Computed values

At the PBEsol level, LiNbO3-type SnZnO3 shows a unit-cell parameter a of 5.286 Å, a cell length c of 14.03 Å, a density ρ of 6.812 g/cm3, a mean NN distance of 2.010 Å and a Zn–neighbour distance averaged over the 3 closest atoms of 1.999 Å. Experiment gives it a = 5.262, c = 14.003 Å (powder).
According to r2SCAN, the Zn2ZrY (110) surface [#225] (d_slab = 4.8 Å) has a work function φ of 3.0 eV.